Simulation summary

Compound  Symmetry  Case  Functional  Remark  Result  lab value
(11-20) SrBiSbO6 surface  P312  8.2 Å thick  PET-OMat-S (machine-learned potential)  -  surface energy 1.04 J/m²  -
CoPt2Ni  P2/m  neutral Ni vacancy, 32-atom cell, from the pure elements  MACE-MPA-0 (machine-learned potential)  -  formation energy 1.16 eV  -
Li2MnSiO4  Fmm2  -  rSCAN  -  largest spin moment on one atom 4.444 μB  -
(100) LaNi2B2C surface  I4/mmm  3.8 Å thick  DFT-PBE  -  mean distance to the nearest neighbour 1.828 Å; distance between the film's outermost nuclei 1.868 Å; shortest distance between two atoms 1.464 Å  -
ZrMoCS  P-6m2  P substituting for S (next to 6 Mo), 25% P  DFT-PBE  -  density of states within about 0.4 eV of the Fermi level 0.479 states/eV per atom  -
(110) CuAl4 surface  Immm  9.0 Å thick  DFT (LDA)  -  work function 4.07 eV  -
B20 PtAl  -  -  DFT-r2SCAN  doubtful  density of states within about 0.2 eV of the Fermi level 0.174 states/eV per atom  -
Ag10SbPS8  Cm  -  DFT-PBEsol  -  electron effective mass 0.29 electron masses  -
Nb2Se3  P-1  -  DFT-PBE  -  lattice constant a 3.441 Å; lattice constant b 6.642 Å; lattice constant c 9.292 Å  -
orthorhombic GeSe  -  sheet, 1 ML  rev-vdW-DF2  -  electron affinity 3.54 eV  GeSe (Pnma): electron affinity = 4.27 eV (ionisation energy less the band gap)
HgZnF4  Cmmm  -  DFT (LDA)  -  volume 13.4 Å³ per atom  -
(010) Hf3TiN2 surface  Amm2  3.7 Å thick  revPBE  -  work function 3.18 eV  -
YSc3AlN5  R3m  -  r2SCANh  -  computed widest gap near the Fermi level 1.075 eV; computed gap between filled and empty levels 1.075 eV  -
Na2PdAuPb2  F222  -  PET-OMat-S (machine-learned potential)  -  volume 24.2 Å³ per atom  -
RuCuBC  Amm2  -  rev-vdW-DF2  -  density of states within about 0.2 eV of the Fermi level 0.450 states/eV per atom; mean Fermi velocity 3.510 10⁵ m/s  -
FeSbO4  Cmmm  neutral Sb vacancy, 24-atom cell  r2SCAN0  -  computed widest gap near the Fermi level 0.538 eV; computed gap between filled and empty levels 0.000 eV  -
BaPbGe2  C2/m  -  DFT-r2SCAN  doubtful  density of states within about 0.4 eV of the Fermi level 0.418 states/eV per atom  -
CuAu-ordered InAlAs2  -  neutral arsenic self-interstitial (As(i)), calculated in a cell of 32 atoms  DFT-PBE  -  net spin moment of the cell 0.925 μB; largest spin moment on one atom 0.113 μB  -
BN  -  O substituting for N in a sheet, 1 in 16  DFT-PBEsol  -  substitution energy 1.70 eV  -
Al  Fm-3m  -  LAK  doubtful  density of states within about 0.4 eV of the Fermi level 0.339 states/eV per atom  -
Si3Ge5  P-43m  -  GFN1-xTB (tight binding)  -  bulk modulus 74 GPa  -
NbTe4  P4/mcc  -  PET-MAD-S 1.6 (machine-learned potential)  -  volume 30.4 Å³ per atom  volume = 28.88 Å³/atom (diffraction)
Zn5S3Te2  C2  -  DFT-PBEsol  -  volume 22.3 Å³ per atom  -
MoSi  P-6m2  -  AM05  -  density of states within about 0.4 eV of the Fermi level 0.420 states/eV per atom  -